Lu₂AgCuS₄ (P3m1) by HSE06 with spin-orbit coupling → theoretical band gap 2.63 eV
AsTe3 (P1) by r2SCAN+rVV10 → formation energy 0.04 eV per atom
akimotoite (magnesium metasilicate) by DFT (r2SCAN) → density 3.81 g/cm³, energy above competing phases 109 meV/atom, cohesive energy 5.94 eV/atom [observed: density 3.82 g/cm³ (ilmenite, single crystal)]
Be₃CdPo₄ (I4̄2m) by a fit to the RPA's screening (on r2SCAN's bands) → inverse range of the screening 1.16 Å⁻¹
ruthenium monophosphide (RuP) (P1̄) by DFT (r2SCAN) → volume 13.5 Å³ per atom
LaMoN3 (C2/c) by DFT (r2SCAN) → shear modulus 38 GPa, Young's modulus 100 GPa
MgIn₄As₄Te (C2/m) by r2SCAN+rVV10 → volume 28.9 Å³ per atom
Cu₉Sn₈Bi₃ (R3̄m) by r2SCAN+rVV10 → shear modulus 33 GPa, Young's modulus 87 GPa
Ti3Ta5Ir8Cu3Si8 (Amm2) by DFT (r2SCAN) → bulk modulus 220 GPa
MoReP2 (Pmc21) by revTPSS → density 10.35 g/cm³, states at Fermi level 0.78 per eV per atom
Fe2TeO6 (P42/mnm) by DFT (r2SCAN) → volume 10.8 Å³ per atom [observed: volume 10.71 Å³/atom (diffraction)]
La₂UO₆ (C2/m) by hybrid DFT (HSE06) → theoretical least direct gap 3.49 eV
CsZnScTe3 (Cmcm) by DFT (r2SCAN) → density 5.01 g/cm³, energy above competing phases -24 meV/atom, cohesive energy 3.37 eV/atom
Sr₂PdO₃ (Imm2) by r2SCAN+rVV10 → net magnetic moment 0.00 μB per atom
Pt₄Al₃Ge₄ (R3̄m), Hᵢ defect by DFT (r2SCAN) (remark: in a cell of 33 atoms) → binding energy of one added H atom -1.04 eV, volume that one added H atom takes up 9.0 Å³
Sr3AcAl8 (Pmma) by DFT (r2SCAN) → energy above competing phases 29 meV/atom, states at Fermi level 0.30 per eV per atom
LaIn₃S₆ (P2₁/m), (101̄) surface by DFT (r2SCAN) → surface energy 0.17 J/m²
monoclinic strontium carbide by r2SCAN+rVV10 → theoretical band gap 2.42 eV
chromium molybdate (Cr₂Mo₃O₁₂) (C2/c) by DFT (r2SCAN) → largest atomic moment 2.31 μB, magnetisation 0.00 T, lead of parallel spins over the best other order -17 meV per magnetic atom
NbInSi (P4/nmm), (001) surface by DFT (r2SCAN) → work function 3.62 eV
TiVO₄ (C222₁) by r2SCAN+U → net magnetic moment 0.17 μB per atom
VCoPt₂ (I4/mmm) by DFT (r2SCAN) → density 15.12 g/cm³, energy above competing phases 11 meV/atom, cohesive energy 5.64 eV/atom, states at Fermi level 0.59 per eV per atom
Hf₂NbO₂N₃ (Cmcm), (100) surface by DFT (r2SCAN) → surface energy 1.15 J/m²
CuGaTeSe (Cc), (110) surface by r2SCAN+rVV10 → surface energy 0.57 J/m²